According to DFT (PBEsol), ordered Hf$_{0.5}$Ti$_{0.5}$GaSb (Imma) has a longitudinal speed of sound in a polycrystal of 4.383 km/s, a transverse speed of sound in a polycrystal of 2.391 km/s and an elastic Debye temperature of 293.8 K.

According to r2SCAN+SOC, MgScHf<sub>2</sub>N (P4/mmm) has a volume of 17.7 Å³/atom.

According to PET-OMat-S (machine-learned potential), ordered Ba<sub>0.5</sub>Sr<sub>0.5</sub>Au<sub>2</sub> (P6/mmm) has a shear modulus (Hill average) of 13.87 GPa, a Young's modulus (Hill average) of 37.78 GPa, an elastic constant C11 of 83.71 GPa, an elastic constant C12 of 64.42 GPa, an elastic constant C13 of 28.99 GPa and an elastic constant C33 of 44.18 GPa.

At the PET-MAD-S 1.6 (machine-learned potential) level, Cs<sub>2</sub>PbCl<sub>4</sub>Br<sub>2</sub> (I4/mmm) shows a lowest optical phonon at the zone centre (negative if imaginary) of 23.94 cm⁻¹.

At the HSE12s level, W<sub>4</sub>VRu (P4/mmm) shows a computed band gap of 0.00 eV.

According to optPBE-vdW, KNaBa<sub>2</sub>Br<sub>6</sub> (R3) (+0.75% isotropic strain within the (0001) plane) has a volume of 40.0 Å³/atom.

According to r2SCAN+rVV10, VPb<sub>2</sub>Cl<sub>6</sub> (C2/m) has a volume of 25.4 Å³/atom.

At the r2SCAN meta-GGA level, CdMg<sub>2</sub>S<sub>2</sub>Se (Cmc2<sub>1</sub>) (remark: without LO-TO splitting) shows a highest zone-center phonon of 345 cm-1.

At the DFT-LDA level, Pb<sub>4</sub>SeS<sub>2</sub>Te (Cmmm) (remark: doubtful: the cell and its end members may not have kept one structure) shows an energy of mixing from Pb4Se3Te and Pb4S3Te in the Cmmm structure of 19.77 meV/atom.

According to r2SCAN meta-GGA, MnNi<sub>5</sub> (Cmmm) has a density of states within about 0.2 eV of the Fermi level of 0.672 states/eV per atom, a spin polarisation near the Fermi level of -54.59 % and a largest spin moment on one atom of 3.617 μB.

According to DFT (PBEsol), ZrTi<sub>2</sub>Pd (P4/mmm) has a density of states within about 0.2 eV of the Fermi level of 0.961 states/eV per atom, a mean Fermi velocity of 2.842 10⁵ m/s, a shear modulus (Hill average) of 57.18 GPa, a Young's modulus (Hill average) of 149.6 GPa, an elastic constant C11 of 205.0 GPa and an elastic constant C12 of 95.50 GPa.

At the OFR2 level, La2ScInO (P4/mmm) shows a density of states within about 0.2 eV of the Fermi level of 0.894 states/eV per atom.

At the WC level, RbSrBi (P4/nmm) (remark: without LO-TO splitting) shows a highest zone-center phonon of 129 cm-1.

At the PET-OMAD-S (machine-learned potential) level, Mo3CuAl4 (P4/mmm) shows a formation energy of -0.12 eV/atom.

At the DFT (PBEsol) level, ordered GaP<sub>0.8</sub>As<sub>0.2</sub> (R3m) shows a volume of 20.6 Å³/atom.

According to DFT (PBEsol), Ga<sub>5</sub>NAs<sub>4</sub> (Imm2) has a formation energy of -0.24 eV/atom.

At the DFT-LDA level, ordered Si<sub>0.5</sub>Ge<sub>0.5</sub> (P3m1) (under 1.5 GPa pressure) (remark: without LO-TO splitting) shows a highest zone-center phonon of 423 cm-1. Experiment gives Si0.5Ge0.5 (diamond-type random alloy, Fd-3m) a highest zone-centre phonon of 490 cm⁻¹ (film, 300 K, Raman scattering).

At the DFT (PBEsol) level, GaAlSe<sub>3</sub> (Cc) shows a volume of 24.5 Å³/atom.

At the DFT (PBEsol) level, Mg<sub>2</sub>CoZn<sub>2</sub>Cd (C2/m) shows a volume of 16.1 Å³/atom.

At the DFT-LDA level, SrCaNCl (P-3m1) shows a hole mass (harmonic mean over directions) of 3.468 m_e, a shear modulus (Hill average) of 40.19 GPa, a Young's modulus (Hill average) of 100.5 GPa, an elastic constant C11 of 127.1 GPa and an elastic constant C12 of 42.30 GPa.

According to PET-OMAD-S (machine-learned potential), zirconium silicon sulfide (P4/nmm) has an elastic constant C44 of 78.31 GPa, a Poisson's ratio (Hill average) of 0.234, a longitudinal speed of sound in a polycrystal of 6.930 km/s, a transverse speed of sound in a polycrystal of 4.081 km/s and an elastic Debye temperature of 528.3 K.

At the r2SCAN+D3(BJ)-ATM level, ZrAgGa (C2/m) shows a density of states within about 0.2 eV of the Fermi level of 0.557 states/eV per atom.

According to r2SCAN meta-GGA, K<sub>3</sub>SH (Pm-3m) has a bulk modulus of 20 GPa.

According to r2SCAN meta-GGA, CaAl<sub>2</sub>Te<sub>4</sub> (P4/nbm) (-0.5% isotropic strain within the (001) plane) (remark: without LO-TO splitting) has a highest zone-center phonon of 372 cm-1.